PBEsol gives In₃GaTeSeS₂ in Pm (1/1 SL) a formation enthalpy of -0.4 eV per atom.
SevenNet-l3i5 (machine-learned potential) predicts that cubic Nb₃Sn has a formation enthalpy of -0.2 eV per atom. Experiment gives NbSn0.3333 (alloy, Pm-3n) a formation enthalpy of -21.59 kJ/mol (298 K, Knudsen effusion mass spectrometry at high temperature).
r²SCAN gives La₂Pd₄Sb₂AsP in P2₁/m (2/2 SL) a formation enthalpy of -1.0 eV per atom.
r²SCAN predicts that Y₂AgMg in Fm-3m has a formation enthalpy of -0.2 eV per atom.
HSE06 predicts that Rh2AlIn in Fm-3m (1 + 1 superlattice) (remark: doubtful: it includes the strain energy of another functional's geometry) has a formation enthalpy of -0.9 eV per atom.
r²SCAN gives Zr₄CuZnGa₂ in R-3m a formation enthalpy of -0.4 eV per atom.
PBEsol gives Ba₄ZnCd in P4/mmm (1/1 SL) a formation enthalpy of -0.2 eV per atom.
LDA gives HfTiAg2 in Pmm2 (3 + 3 superlattice) (remark: doubtful: it includes the strain energy of another functional's geometry) a formation enthalpy of -0.1 eV per atom.
RPA@r2SCAN gives cubic CaGeO₃ perovskite a formation enthalpy of -2.5 eV per atom. Measurements on CaGeO3 (triclinic, P-1) find a formation enthalpy of -1285.3 kJ/mol (298 K).
PET-OMat-S (machine-learned potential) predicts that CoPt2Al2 in Imm2 has a formation enthalpy of -0.5 eV per atom.
PET-OMAD-S (machine-learned potential) predicts that Cs₂Pb₂AsP in R3m (1/1 SL) has a formation enthalpy of -0.3 eV per atom.
PBEsol predicts that tetragonal BaWO₄ has a formation enthalpy of -2.7 eV per atom. Experiment gives it a formation enthalpy of -402 kcal/mol (298 K).